Simulation summary

monoclinic InPO (C2/m, monoclinic); rev-vdW-DF2; calculated band gap 0.33 eV
trigonal MgSe2 (P-3m1, trigonal); r2SCAN+D3(BJ); formation energy -0.52 eV/atom
hexagonal Pt2Si (diplatinum silicide) (P63/mmc, hexagonal); GGA-PBEsol; formation energy -0.49 eV/atom [observed: Pt2Si (I4/mmm): formation enthalpy -190 kJ/mol (298.15 K, calorimetry)]
SrBi2O6 (P-31m), +2% uniaxial strain along [11-20]; GW (G₀W₀@r2SCAN); onset of strong absorption (10 per μm) 3.626 eV; reflectance at 589 nm 12.05 %; refractive index at 589 nm 2.064; extinction coefficient at 589 nm 0.000; refractive index at 193 nm 2.066; extinction coefficient at 193 nm 0.575
Zr2WAl (P4/mmm); GGA-PBEsol; lowest optical phonon at the zone centre (negative if imaginary) 135.7 cm⁻¹
HfO2 (P42/nmc), -1.6% uniaxial strain along [110]; HSE; calculated smallest direct gap 6.366 eV; energy relative to the unstrained cell 4.472 meV/atom; uniaxial stress, positive in tension -7.955 GPa [observed: unstrained HfO2 (phase not stated): smallest direct gap 5.9 eV]
hexagonal Mn2Pb (P-62m, hexagonal); GGA-PBEsol; magnetic moment 2.16 μB/atom
CsAgBr2 (P4/nmm); WC; hole mass (harmonic mean over directions) 0.941 m_e
rhombohedral Mg4SSe2Te (R3m, rhombohedral); PET-MAD-S 1.6 (machine-learned potential); lowest optical phonon at the zone centre (negative if imaginary) 39.63 cm⁻¹
orthorhombic CTe2 (carbon ditelluride) (Pnma, orthorhombic); r2SCAN+rVV10 (remark: doubtful); electron effective mass 0.92 m_e
In3Se (I4/mmm); HSEsol; calculated band gap 0.00 eV
monoclinic La4InSbSe2 (P2/m, monoclinic); GGA-PBEsol; mean distance from the In site to its 6 nearest neighbours 3.202 Å
cubic AgBC4N4 (silver tetracyanoborate) (P-43m, cubic), at p = 1.5 GPa; vdW-DF-cx; volume 18.3 Å³/atom
monoclinic UV2O6 (C2/m, monoclinic); PBEsol+SOC (remark: doubtful); density of states within about 0.2 eV of the Fermi level 0.862 states/eV per atom
hexagonal TiZnIn (P63/mmc, hexagonal); HSE; elastic constant C33 200.8 GPa; elastic constant C44 67.26 GPa; Poisson's ratio (Hill average) 0.255; longitudinal speed of sound in a polycrystal 5.084 km/s; transverse speed of sound in a polycrystal 2.917 km/s; elastic Debye temperature 371.0 K
monoclinic Pd4Ag5 (C2/m, monoclinic); r²SCAN; volume 16.2 Å³/atom